Computed values

Q: What does HSE06+BSE give for MgZrN2 [R-3m] (under biaxial strain of -2% in the (0001) plane)?
A: The BSE refractive index at 589 nm is 3.237.

Q: What does HSE06 hybrid DFT give for SrNiRuGe2 [I-4m2] (under biaxial strain of -1.5% in the (001) plane)?
A: The DOS within ~0.2 eV of E_F is 0.222 states/eV per atom, the strain-induced change in total energy is 5.063 meV/atom and the avg. in-plane stress (+ = tension) is -2.905 GPa.

Task: estimate the DFT (PBEsol) result for GaSc2Al3N6 [P3m1].
Answer: volume per atom 9.5 Å3/atom

Task: estimate the r2SCAN meta-GGA result for BaSrCa3O5 [Cm].
Answer: highest Γ-point phonon frequency of the simulation cell 470.4 cm^-1 and mixing energy relative to BaSr4O5 and BaCa4O5 in the C2/m structure 11.64 meV/atom

Q: What does B3LYP give for WSSe [R3m] (under biaxial strain of +0.5% in the (0001) plane)?
A: The theoretical smallest direct gap is 2.604 eV.
In the lab, WSSe (alloy, P63/mmc) shows an optical gap of 1.77 eV (1 layer, micro-photoluminescence peak).

Q: What does HSE06 hybrid DFT give for CaZrGeO5 [C2/c] (+1.6% biaxial strain parallel to (001), zero out-of-plane strain)?
A: The theoretical smallest direct gap is 5.536 eV.

Q: What does DFT (PBEsol) give for ScPtAu [I4mm]?
A: The volume per atom is 17.2 Å3/atom.

Task: estimate the vdW-DF3-opt2 result for TeSe2 [R-3m].
Answer: volume per atom 27.9 Å3/atom

Task: estimate the DFT (PBEsol) result for In3Al2As2NP2 [Cm].
Answer: ΔE_f -0.31 eV per atom

Task: estimate the r2SCAN meta-GGA result for rock-salt SrSe [Fm-3m] (-1.2% biaxial strain in the (001) plane).
Answer: volume per atom 30.3 Å3/atom
When unstrained SrSe (Fm-3m) is measured, the volume is 30.23 Å³/atom (diffraction).

Task: estimate the MVS result for LaPdSb [F-43m].
Answer: hole eff. mass (directional harmonic avg.) 0.181 mₑ

Task: estimate the DD-PBE0 result for mercuric iodide [Cmc21] (at p = 1 GPa).
Answer: theoretical electronic band gap 3.08 eV
When HgI2 (β, Cmc21) at ambient pressure is measured, the band gap is 2.39 eV.

Q: What does WC give for PtNiGeSi [Pmm2] (at p = 5 GPa)?
A: The DOS within ~0.2 eV of E_F is 0.241 states/eV per atom and the mean carrier speed at the Fermi energy is 6.184 10⁵ m/s.

Q: What does SevenNet-l3i5 (machine-learned potential) give for Cs2KRbAu2P2 [Pm] (at p = 4 GPa) (remark: without LO-TO splitting)?
A: The highest optical phonon frequency at Γ is 327 cm^-1.

Q: What does rVV10 give for YVS4 [P-1]?
A: The B_0 is 23 GPa.

Q: What does HSE06 hybrid DFT give for In2PdNi [P4/mmm] (+4.5% shear strain between [001] and [100]) (remark: without LO-TO splitting)?
A: The highest optical phonon frequency at Γ is 197 cm^-1.

Q: What does DFT (PBEsol) give for SrCaAu2Zn [Imm2]?
A: The θ_D from elastic constants is 179.7 K.

Q: What does AM05 give for CaLa2PtAl3Ge2 [Amm2]?
A: The DOS within ~0.2 eV of E_F is 0.431 states/eV per atom.

Q: What does HSE06 hybrid DFT give for fcc iridium [Fm-3m] (uniaxial [111] strain of -1.5%)?
A: The theoretical electronic band gap is 0.00 eV.
When unstrained Ir (fcc, Fm-3m) is measured, the band gap is 0 eV (a metal, no gap).

Task: estimate the DFT (PBEsol) result for BaLaZn2Si2 [P-3m1] (under biaxial strain of -1% in the (0001) plane) (remark: without LO-TO splitting).
Answer: highest optical phonon frequency at Γ 320 cm^-1

Q: What does DFT-LDA give for AuCu4 [I4/mmm]?
A: The DOS within ~0.2 eV of E_F is 0.310 states/eV per atom.

Task: estimate the PET-OMAD-S (machine-learned potential) result for Al4P2AsSb [Amm2].
Answer: θ_D from elastic constants 377.7 K

Task: estimate the r2SCAN meta-GGA result for ScGaAl2N4 [R3m] (under biaxial strain of +0.75% in the (0001) plane).
Answer: lattice strain perpendicular to the (0001) planes -0.336 %

Q: What does r2SCAN meta-GGA give for strontium aluminate [C2] (under biaxial strain of -1.5% in the (010) plane)?
A: The cell length a is 8.840 angstrom, the cell length b is 5.133 angstrom, the c is 8.374 angstrom, the density is 3.601 g/cm^3, the avg. NN distance r_NN is 1.854 angstrom and the shortest Sr–neighbor distance in the first coordination shell is 2.496 angstrom.